DFT results

Task: estimate the PBE result for monoclinic TiHfN2O (Cm, monoclinic) (remark: doubtful).
Answer: m_e* 1.46 m_0

Task: estimate the PET-OMAD-S (machine-learned potential) result for InGa2Sb3 (P3m1).
Answer: lowest optical-branch frequency at the BZ center (negative for an imaginary mode) 31.33 cm^-1

Task: estimate the Stillinger-Weber (force field) result for Cd2ZnSeTe2 (P3m1).
Answer: modulus of rigidity (Hill average) 22.81 GPa, Young's modulus (Voigt–Reuss–Hill average) 59.25 GPa, C11 83.67 GPa, C12 34.42 GPa, C13 30.86 GPa and C33 82.46 GPa

Task: estimate the PBE result for cubic Ag3As (Pm-3m, cubic).
Answer: bulk elastic modulus 87 GPa

Q: What does SevenNet-l3i5+D3(BJ) (machine-learned potential) give for rhombohedral RuLaSrBaO6 (R3, rhombohedral)?
A: The volume is 15 Å^3/atom.

Q: What does PBEsol give for hexagonal Pt2SbAs (P-6m2, hexagonal) (-1% equibiaxial strain in (0001))?
A: The mean in-plane stress σ_∥ (positive = tensile) is -1.995 GPa.

Task: estimate the r²SCAN result for AgAlTe2 (R-3m).
Answer: D(E) averaged from about 0.2 eV below to about 0.2 eV above E_F 0.268 states/eV per atom and ⟨v_F⟩ 4.858 10⁵ m/s

Q: What does r²SCAN give for monoclinic Hf3CeSi4 (Pm, monoclinic) (-0.5% strain applied along the [100] axis)?
A: The distance from Ce to its farthest first-shell neighbor is 3.056 Å and the average transverse strain is 0.129 %.

Task: estimate the rev-vdW-DF2 result for cubic BaF2 (Fm-3m, cubic).
Answer: volume 20 Å^3/atom
As measured, BaF2 (Fm-3m) has a volume of 19.86 Å³/atom (diffraction).

Q: What does PET-OMat-S (machine-learned potential) give for orthorhombic AlPtRhFe (Pmmm, orthorhombic) (at p = 4.5 GPa)?
A: The volume is 14 Å^3/atom.

Q: What does PBE give for rhombohedral NbZrC2 (R-3m, rhombohedral) (-1.5% strain applied along the [0001] axis)?
A: The volume is 12 Å^3/atom.

Task: estimate the PBE result for orthorhombic Mn8Er3B6 (Fmmm, orthorhombic).
Answer: a-axis length 5.108 Å, unit cell dimension b 9.236 Å and cell length c 17.17 Å

Task: estimate the r²SCAN result for trigonal Al6Cu2Ni (P-3m1, trigonal) (remark: doubtful: it includes the strain energy of another functional's geometry).
Answer: formation energy -0.3 eV atom⁻¹

Q: What does PET-OMat-S (machine-learned potential) give for orthorhombic NiCo2Pd (Pmm2, orthorhombic)?
A: The formation energy is 0.1 eV atom⁻¹.

Task: estimate the optB86b-vdW result for KCrO2 (C2/m).
Answer: largest local magnetic moment (spin contribution) 2.777 μ_B

Q: What does PBEsol give for purple plague (AuAl2) (Fm-3m) (+1.5% uniaxial strain along [001])?
A: The D(E) averaged from about 0.2 eV below to about 0.2 eV above E_F is 0.304 states/eV per atom, the ⟨v_F⟩ is 10.79 10⁵ m/s, the E_strained − E_unstrained is 0.958 meV per atom and the σ_uniaxial (tensile > 0) is 1.096 GPa.